DFT results

Cr17Cu18Al18 intermetallic (P4mm, tetragonal), nonmagnetic calculation by DFT-r2SCAN → volume per atom 12.5 Å3/atom
Sn4In8Cd3FeAs16 (I-4m2, tetragonal) by DFT-HSE06 → computed bandgap 0.56 eV
SmCu4Ag intermetallic (F-43m, cubic) by DFT-r2SCAN → volume per atom 15.2 Å3/atom
ThCr2Si2-type Co2SmSi2 by DFT-PBEsol → bulk modulus B0 154 GPa
yavapaiite-type SrGeP2O8 (C2/m, monoclinic) by r2SCAN+rVV10 → volume per atom 12.0 Å3/atom [observed: SrGeP2O8 (C2/c): volume = 12.17 Å³/atom (293 K, diffraction)]
beryllium vanadium oxide (Be15VO16) (P1, triclinic), (121)-oriented surface by DFT-r2SCAN → E_surf 1.25 J m⁻²
SnZn2GeN4 (210) surface (Pmn21, orthorhombic) by DFT-r2SCAN → ionization potential (semilocal DFT) 5.60 eV, EA (semi-local DFT) 4.59 eV
Pb2B2O5 (P1, triclinic) by DFT-HSE06 → computed Eg^dir 3.91 eV, computed Eg^SOC 3.63 eV
perovskite VPrO3 by r2SCAN+rVV10 (remark: 4f moments left out) → largest atom-resolved magnetic moment 1.46 μB, spontaneous magnetization 0.00 T
Ti6ZnGa intermetallic (Pm-3, cubic), (221)-oriented surface by DFT-r2SCAN → E_surf 2.06 J m⁻²
NbTiSbO6 (P-1, triclinic) by DFT-r2SCAN → computed bandgap 2.59 eV
gallium hafnium nitride (GaHf6N4) (Cmcm, orthorhombic) by DFT-r2SCAN → shear modulus 125 GPa, Young's modulus 315 GPa
tungsten indium gallium antimonide (WIn16Ga15Sb32) (I-4m2, tetragonal) by r2SCAN+rVV10 (remark: the magnetic order is undecided) → net magnetic moment μ 0.00 Bohr magnetons per atom
Al2CaSe2S2 (Cccm, orthorhombic) by DFT-r2SCAN → ρ 3.16 g/cm3, decomposition energy (negative if stable) 15 meV atom⁻¹, atomisation energy per atom 4.40 eV per atom
lithium barium selenide (Li2BaSe2) (P-3m1, trigonal) by DFT-r2SCAN → ρ 3.97 g/cm3, decomposition energy (negative if stable) 40 meV atom⁻¹
strontium nickel ruthenium oxide (Sr16Ni15RuO48) (P1, triclinic) by r2SCAN+U (remark: the magnetic order is undecided) → largest atom-resolved magnetic moment 1.40 μB, spontaneous magnetization 0.02 T